Simulation summary

Crystal, Space group, Theory, Remark, Bulk modulus [GPa], measured
Lu4Cu4O4SSe3, P4mm, PBEsol, -, 98, -
PtAl6, "C2/m, #12", MACE-MPA-0 (machine-learned potential), -, 100, -
MgSO4, Pmn21, PET-OMAD-S (machine-learned potential), -, 77, MgSO4 (Cmcm): bulk modulus = 64.11 GPa (neutron powder diffraction to 6.4 GPa at room temperature)
IrCu2, "Immm, #71", PBEsol, -, 226, -
YGeBi, "Cmcm, #63", PBEsol, -, 69, -
K2VMnF6, "Fm-3m, #225", SevenNet-0 (machine-learned potential), -, 56, -
Ru3Al2Si, "P4/mmm, #123", SevenNet-0 (machine-learned potential), -, 212, -
BeZnPbTe3, "Cc, #9", SevenNet-l3i5 (machine-learned potential), -, 33, -
AuAsCO, "P21/m, #11", r²SCAN+D3(BJ), -, 13, -
MgHf2C, "R-3m, #166", PET-OMAD-S (machine-learned potential), -, 91, -
Lu3H3I2ClBr3, "Cm, #8", PET-OMat-S+D3(BJ) (machine-learned potential), -, 29, -
CuGaAl, "P4/nmm, #129", MACE-MPA-0 (machine-learned potential), -, 86, -
NbTiSi, "P-62m, #189", PBEsol, -, 181, -
Hf4O, "Pm-3m, #221", rev-vdW-DF2, -, 148, -
Hf2InN, "R3m, #160", PBEsol, -, 155, -
MoAg, Amm2, PET-OMat-S (machine-learned potential), -, 123, -
HfZrN2, "P63/mmc, #194", PBEsol, -, 270, -
CaTaNO2, "P4mm, #99", SevenNet-0+D3(BJ) (machine-learned potential), doubtful: it relaxed to a cell whose proportions differ from the given one's by over 8%, 150, -
Ga2Si2S3O3, "P1, #1", PBEsol, -, 53, -
CaIn4Sb2, "C2/m, #12", r²SCAN, -, 37, -
Sc3Ru2Pt, "Cmmm, #65", PET-OMat-S (machine-learned potential), -, 144, -
Ba2Au3Ga, "Pmm2, #25", PET-OMAD-S (machine-learned potential), -, 47, -
La2O2Te, "P-3m1, #164", PBEsol, -, 89, -
Cs3Au2I, "P4/mmm, #123", SevenNet-0 (machine-learned potential), -, 9, -